Computed values

At the PET-MAD-S 1.6 (machine-learned potential) level, W₄C₃Si₅ (space group Cm) shows a lowest q = 0 optical phonon frequency ν_opt (minus sign if imaginary) of -196.4 cm⁻¹. At the PET-OMAD-S (machine-learned potential) level, fcc rhodium (P = 12 GPa) shows a cell volume per atom of 13 Å^3/atom. Experimentally, Rh (Fm-3m) at ambient pressure has a volume of 13.75 Å³/atom (diffraction). At the PBE+D4 level, K₂NaGaP₂ (space group Ibam) (remark: doubtful) shows a directionally averaged hole effective mass (harmonic mean) of 0.523 m_e. At the PBE level, Zr₃Co₈Al (space group R3m) (ε_[0001] = -3.6%, uniaxial) shows a unit-cell edge length a of 4.891 Å, a unit-cell parameter c of 22.88 Å, a ρ_calc of 8.117 g/cm^3, an average nearest-neighbor distance of 2.482 Å, a shortest Co nearest-neighbour distance of 2.348 Å and a longest Co bond length in the first coordination shell of 2.886 Å. At the PBE+D3(BJ) level, a nanosheet of SnBiSbTe₄ (remark: doubtful) shows a CBM depth below vacuum of 4.3 eV. At the GW (G0W0 from PBE) level, tetragonal tungsten trioxide (space group P4/nmm) (+3% [110] uniaxial strain, lateral dimensions fixed) shows a computed electronic band gap of 1.0 eV. Experimentally, WO3 (P21/c) has a band gap of 2.8 eV (n-type). According to r2SCAN, Li₂CrI₆O₁₈ (space group P3) has a magnetic moment per atom of 0.1 μB/atom. At the PBE+D3(BJ) level, rhombohedral SbI3 (space group R-3) shows a cell volume per atom of 40 Å^3/atom. As measured, it has a volume of 42.20 Å³/atom (diffraction). At the PBE level, Mn2FeCo (space group P4mm) (-1.5% biaxial strain in the (110) plane) shows an out-of-plane strain normal to (110) of 0.997 %. According to PBEsol, AgCuPt (space group P3m1) has an E_form of 0.0 eV atom⁻¹. According to PET-MAD-S 1.6 (machine-learned potential), GeSi2 (space group Cm) (-1% uniaxial strain along [100]) has a cell volume per atom of 21 Å^3/atom. According to HSE06, CrPtS₄ (space group P2/m) has a computed electronic band gap of 0.0 eV. At the HSE06@PBE level, LuBi₂O₄Cl (space group P4/mmm) ((001) biaxial strain, ε = -1.5%) shows a computed electronic band gap of 2.7 eV. At the GLLB-SC level, GaAlN₂ (space group P3m1) (+6.75% [112̄0]/[11̄00] shear strain) shows a computed electronic band gap of 4.4 eV. According to r2SCAN, CdBe4S3Se2 (space group R3m) has a directionally averaged hole effective mass (harmonic mean) of 0.690 m_e. At the PBE level, Al2SbAs (space group P-4m2) shows a computed electronic band gap of 0.7 eV. According to WC, zirconium titanate (ZrTiO₄) (space group P4̄m2) has a cell volume per atom of 10 Å^3/atom. At the PBE level, Rb₂Mg₂SbBi (space group P4mm) shows a lowest q = 0 optical phonon frequency ν_opt (minus sign if imaginary) of 55.24 cm⁻¹. According to WC, NbTaSi (space group Ima2) has a DOS near EF (about ±0.2 eV) of 0.627 states/eV per atom. According to LDA, Tl₃AsS₃ (space group R3m) (+2% (112̄0) biaxial strain, out-of-plane dimension fixed) has an electron effective mass m* of 0.34 m_e. At the Stillinger-Weber (force field) level, Cd₆SeSTe₄ (space group P3) shows a cell volume per atom of 31 Å^3/atom. According to PBEsol, La₂ScAlO₆ (space group R3̄) ((0001) biaxial strain, ε = +1.6%) has a computed electronic band gap of 4.2 eV. At the GW (G0W0 from PBE) level, GeC5 (space group P3m1) (+1.2% biaxial strain in the (0001) plane) shows a computed lowest direct bandgap of 3.739 eV. According to PBE, CoAuCuIn (space group F-43m) (-2.4% biaxial strain in the (110) plane) has a DOS near EF (about ±0.2 eV) of 0.627 states/eV per atom, a Fermi velocity averaged over the Fermi surface of 4.699 10⁵ m/s, a spin polarisation in the vicinity of the Fermi level of -21.33 % and a maximum site-projected spin moment of 0.472 μ_B. According to PBE0@PBE, SiGe₃N₄O₂ (space group P1) has a computed lowest direct bandgap of 5.354 eV. According to PBEsol, ZrTiSn₂S₈ (space group C2/m) has a cell volume per atom of 22 Å^3/atom. According to HSE06, Mg₅HgSe₂Te₄ (space group P3m1) has a computed lowest direct bandgap of 1.351 eV. According to GFN1-xTB (tight binding), Sn₃GeSi (space group R3m) ((0001) biaxial strain, ε = -2%) has a cell volume per atom of 29 Å^3/atom. According to WC, Sc₂FeAlO₆ (space group C2/m) (remark: doubtful) has a maximum site-projected spin moment of 2.151 μ_B. According to PBE, FePdAgIn (space group F-43m) (at 4 GPa) has a N(EF) of 0.630 states/eV per atom, a Fermi velocity averaged over the Fermi surface of 4.300 10⁵ m/s, a spin polarisation in the vicinity of the Fermi level of -49.99 % and a maximum site-projected spin moment of 2.966 μ_B. At the PBEsol level, TaNO (space group C2/m) (+3% (001) biaxial strain, out-of-plane dimension fixed) shows an average nearest-neighbor distance of 1.970 Å, a shortest Ta nearest-neighbour distance of 1.922 Å and a longest Ta bond length in the first coordination shell of 2.461 Å. According to rigid-ion Morse (force field), BaSrCaMgSi₂O₈ (space group P3m1) (ε_[0001] = +1.5%, uniaxial) has a cell volume per atom of 13 Å^3/atom.